Computed values

compound & space group & system & method & remark & highest optical phonon frequency at Γ [cm^-1] & measured \\
\hline
Li₃NaH₈N₄ & C2 & at 1.5 GPa & PET-MAD-S 1.6+D3(BJ) (machine-learned potential) & without LO-TO splitting & 3505 & - \\
zinc chromite & Fd3̄m & biaxially strained by +2.4% in the (001) plane, cell otherwise fixed & PBEsol & not the ground state; without LO-TO splitting & 615 & unstrained ZnCr2O4 (cubic spinel, Fd-3m): highest zone-centre phonon 688 cm⁻¹ (single crystal, 300 K, Raman scattering) \\
SbBa₃ & Fm3̄m & - & PBE & without LO-TO splitting & 78 & - \\
YSeH & P-6m2 & +0.5% biaxial strain in the (0001) plane & PBE & without LO-TO splitting & 1029 & - \\
ordered Mg₀.₄Zn₀.₆O & R3m & - & SevenNet-l3i5 (machine-learned potential) & without LO-TO splitting & 581 & - \\
wurtzite indium arsenide & P6₃mc & - & r2SCAN & without LO-TO splitting & 212 & InAs (P63mc): highest zone-centre phonon 217.2 cm⁻¹ (nanostructure, 78 K, Raman scattering) \\
indium monotelluride & P6₃/mmc & - & PET-OMAD-S+D3(BJ) (machine-learned potential) & without LO-TO splitting & 209 & - \\
Mg₃SeTe₂ & Imm2 & - & LDA & doubtful; without LO-TO splitting & 293 & - \\
Al₂YTiO₆ & P4/mmm & - & SevenNet-l3i5 (machine-learned potential) & without LO-TO splitting & 834 & - \\
cubic potassium hexafluorosilicate & Fm3̄m & - & PBEsol & without LO-TO splitting & 724 & highest zone-centre phonon 740 cm⁻¹ (powder, infrared absorption in Nujol mull) \\
IGZO & R3m & - & CHGNet 0.3.0 (machine-learned potential) & without LO-TO splitting & 569 & - \\
Pb₇Sn₂Si & R3m & - & MACE-MPA-0 (machine-learned potential) & without LO-TO splitting & 246 & - \\
AlW₃ & Pm3̄n & - & LDA & without LO-TO splitting & 359 & - \\
AlBaSiH & P3m1 & - & PBEsol & without LO-TO splitting & 1233 & - \\
In2SeS & R3m & - & LDA & without LO-TO splitting & 269 & - \\
tin nitride & I4̄3d & - & MACE-MPA-0 (machine-learned potential) & without LO-TO splitting & 655 & - \\
potassium tungstate & C2/m & biaxially strained by +1.6% in the (001) plane, cell otherwise fixed & PET-OMAD-S (machine-learned potential) & without LO-TO splitting & 910 & unstrained K2WO4 (C2/m): highest zone-centre phonon 927 cm⁻¹ (powder, Raman spectroscopy) \\
As₂SeTe₂ & C2/m & - & PET-OMat-S+D3(BJ) (machine-learned potential) & without LO-TO splitting & 208 & - \\
CaF2-type cobalt disilicide & - & uniaxial strain ε = +0.5% along [111] & PET-OMAD-S (machine-learned potential) & without LO-TO splitting & 339 & - \\
AuCoSi₂As₂ & R3m & - & MACE-MPA-0 (machine-learned potential) & without LO-TO splitting & 287 & - \\
Hf₂ScKO₆ & Amm2 & - & MACE-MPA-0 (machine-learned potential) & without LO-TO splitting & 782 & - \\
omeiite (OsAs2) & Pnnm & +1.5% biaxial strain in the (010) plane, other dimensions held & MACE-MPA-0 (machine-learned potential) & without LO-TO splitting & 283 & - \\
rock-salt lead selenide & - & biaxial ε∥ = -1%, (001) plane & PBE+rVV10L & without LO-TO splitting & 61 & unstrained PbSe (NaCl type, Fm-3m): zone-centre TO phonon 44 cm⁻¹ (77 K) \\
ordered Sn₀.₅Si₀.₅C & P4̄m2 & biaxially strained by +1% in the (100) plane, cell otherwise fixed & PBEsol & without LO-TO splitting & 690 & - \\
HfSiC₂ & P6₃mc & biaxial ε∥ = +1%, (101̄0) plane & PBEsol & without LO-TO splitting & 825 & - \\
Mo₂WN₃ & Cm & - & PET-OMAD-S (machine-learned potential) & without LO-TO splitting & 632 & - \\
CsCl-type RuSi & Pm-3m & +2.4% shear strain between [001] and [110] & PBE & without LO-TO splitting & 251 & - \\
Hf₄CaO₈ & R3̄m & - & CHGNet 0.3.0 (machine-learned potential) & doubtful: it relaxed to a cell whose proportions differ from the given one's by over 8%; without LO-TO splitting & 425 & - \\
Pt3PdGe2Si2 & Pm & - & PET-OMat-S (machine-learned potential) & without LO-TO splitting & 370 & - \\
CrVZnO₄ & Imma & - & PET-OMat-S (machine-learned potential) & without LO-TO splitting & 636 & - \\
AlGaAg₂O₄ & Pc & - & SevenNet-0 (machine-learned potential) & without LO-TO splitting & 783 & - \\
SnSi3O8 & C2 & - & SevenNet-0 (machine-learned potential) & without LO-TO splitting & 1144 & - \\